Simulation summary

zircon-type LuVO4 (space group I41/amd), +2% uniaxial strain along [110] | PBEsol | mean atomic volume: 12.7 Å³ per atom; vs measured: unstrained LuVO4 (I41/amd): volume = 12.80 Å³/atom (298 K, diffraction)
monoclinic Sn₃Si₂Ge₂C₃ (space group #8) | PBEsol | mean atomic volume: 16.9 Å³ per atom
monoclinic Fe₆La₃Si₂Ge (space group #12) | r2SCAN | mean atomic volume: 19.1 Å³ per atom
chalcopyrite AlAgTe₂ | PBEsol | mean atomic volume: 29.9 Å³ per atom; vs measured: volume = 29.31 Å³/atom (diffraction)